Crystal & Symmetry & Case & Method & Remark & Result & expt. \\
\hline
trigonal Pt$_4$Cu$_5$Al$_3$ & P3m1, No. 156 & - & EAM (force field) & - & lowest optical-branch frequency at the BZ center (negative for an imaginary mode) 28.82 cm-1 & - \\
orthorhombic WIr$_2$Co & Amm2, No. 38 & - & GGA-PBEsol & - & net spin moment 0.12 Bohr magnetons per atom & - \\
cubic In$_2$Si$_2$O$_7$ (indium pyrosilicate) & Fd-3m, No. 227 & - & DD-r2SCANH & - & calculated VBM–CBM gap 4.85 eV & - \\
trigonal CrIrGa & P3m1, No. 156 & - & rMGGAC & - & density of states within about 0.2 eV of the Fermi energy 0.540 states/eV per atom; near-E$_F$ spin polarization 66.23 %; largest atomic spin magnetic moment 3.411 Bohr magnetons & - \\
trigonal CaSiSeO$_6$ & P312, No. 149 & - & DD-PBE0 & - & calculated minimum direct band gap 6.463 eV & - \\
orthorhombic Ti$_5$Fe$_3$ & Cmmm, No. 65 & - & DFT-LDA & - & E$_f$ -0.32 eV atom⁻¹ & - \\
FeCoNi2 & Pmm2 & +0.75% shear strain between [001] and [100] & MACE-MPA-0 (machine-learned potential) & - & strain energy 0.256 meV atom⁻¹; shear stress τ 0.977 GPa & - \\
tetragonal Rh$_4$CuZnGa$_2$ & P4/mmm, No. 123 & P4/mmm configuration, 67% heteroatomic pairs & GGA-PBEsol & - & density of states within about 0.4 eV of the Fermi energy 0.711 states/eV per atom; relative energy vs. the P4/mmm ordering with 100% heteroatomic pairs 19.44 meV atom⁻¹ & - \\
orthorhombic CsRb$_2$CdF$_5$ & Immm, No. 71 & -1.5% isotropic strain within the (100) plane & HSE & - & atomic volume 21.1 A^3/atom & - \\
triclinic C$_3$H$_5$NS$_2$ & P-1, No. 2 & - & rVV10 & - & m$_h$* (harmonic average over directions) 1.260 mₑ & - \\
tetragonal Ta$_3$MnFe$_2$ & P4/mmm, No. 123 & - & GGA-PBEsol & - & crystallographic density D$_x$ 14.08 g/cc; mean nearest-neighbor separation 2.624 Å; a 3.030 Å; unit-cell parameter c 9.116 Å; ⟨d$_{NN}$⟩ (Ta site, 8-fold coordination) 2.627 Å & - \\
ZrRhPdCu & Pmmm & - & PET-OMat-S (machine-learned potential) & - & E$_f$ -0.65 eV atom⁻¹ & - \\
orthorhombic MnPbSb$_2$O$_8$ & Cmmm, No. 65 & - & SevenNet-l3i5 (machine-learned potential) & without LO-TO splitting & highest Γ-point phonon frequency 627 cm-1 & - \\
triclinic C$_{50}$H$_{56}$F$_4$N$_4$O$_2$ & P-1, No. 2 & - & PBEsol+D3(BJ) & doubtful: it includes the strain energy of another functional's geometry & E$_f$ -0.10 eV atom⁻¹ & - \\
Ni2SiSe4 & Fd-3m & - & DFT-LDA & - & density of states within about 0.4 eV of the Fermi energy 0.619 states/eV per atom & - \\
cubic NaTaO3 & Pm-3m & - & DFT-LDA & - & E$_f$ -2.94 eV atom⁻¹ & NaTaO3 (orthorhombic perovskite, Pnma): formation enthalpy -1378 kJ/mol (powder, 298 K, oxide melt solution calorimetry with thermochemical cycle) \\
trigonal CaVAsO$_6$ & P312, No. 149 & - & PET-MAD-S 1.6 (machine-learned potential) & - & lowest optical-branch frequency at the BZ center (negative for an imaginary mode) -30.70 cm-1 & - \\
trigonal MnNiS$_2$O$_8$ & P-3m1, No. 164 & - & mTASK & - & largest atomic spin magnetic moment 4.752 Bohr magnetons & - \\
monoclinic RbGdSeS & P2/m, No. 10 & in the unit cell of CsGdSeS & r2SCAN0 & - & calculated VBM–CBM gap 3.53 eV & - \\
tetragonal Sr$_2$MnGe$_2$OS$_6$ & P-42$_1$m, No. 113 & magnetic moments reversed on every other (100) plane & AM05 & - & largest atomic spin magnetic moment 4.426 Bohr magnetons & - \\
monoclinic La$_7$YO$_{12}$ & Pm, No. 6 & -1.6% isotropic strain within the (001) plane & SG4 & - & calculated minimum direct band gap 2.557 eV & - \\
FeCN2 & P-6m2 & - & GGA-PBEsol & - & a 3.041 Å; unit-cell parameter c 9.648 Å; crystallographic density D$_x$ 4.120 g/cc; mean nearest-neighbor separation 1.453 Å & - \\
RbAgC2 & P42/mmc & - & PET-OMAD-S (machine-learned potential) & - & lowest optical-branch frequency at the BZ center (negative for an imaginary mode) 29.30 cm-1 & - \\
monoclinic HgMnH$_6$ & C2/m, No. 12 & - & SCAN+rVV10 & - & net spin moment 0.38 Bohr magnetons per atom & - \\
rhombohedral Cs$_2$SrSe$_2$O$_8$ & R-3m, No. 166 & - & HSE & - & E$_f$ -1.59 eV atom⁻¹ & - \\
hexagonal RbPbGeO$_3$F & P-6m2, No. 187 & - & SevenNet-l3i5 (machine-learned potential) & - & atomic volume 20.9 A^3/atom & - \\
tetragonal Cs$_2$SnClBr$_5$ & I4mm, No. 107 & - & PET-MAD-S 1.6 (machine-learned potential) & - & E$_f$ -1.61 eV atom⁻¹ & - \\
Ruddlesden-Popper Ba2SnO4 & I4/mmm & -1% uniaxial strain along [110] & HSE06+BSE & - & reflectance at 589 nm 13.06 %; refractive index n (λ = 589 nm) 2.132 & - \\
tetragonal Ge$_3$ZrO$_8$ & P-42m, No. 111 & - & SevenNet-0 (machine-learned potential) & - & atomic volume 10.6 A^3/atom & - \\
hexagonal AlB$_2$ (aluminium diboride) & P6/mmm, No. 191 & +2% strain applied along the [11-20] axis & GGA-PBEsol & - & atomic volume 8.6 A^3/atom & - \\
hexagonal RbKHgSb & P-6m2, No. 187 & - & WC & - & density of states within about 0.2 eV of the Fermi energy 0.455 states/eV per atom & - \\
tetragonal TaCr$_4$Al$_3$ & P4/mmm, No. 123 & - & r²SCAN & - & density of states within about 0.2 eV of the Fermi energy 0.365 states/eV per atom; near-E$_F$ spin polarization -56.62 %; largest atomic spin magnetic moment 2.938 Bohr magnetons; orbital moment of the most magnetic element -0.023 Bohr magnetons & - \\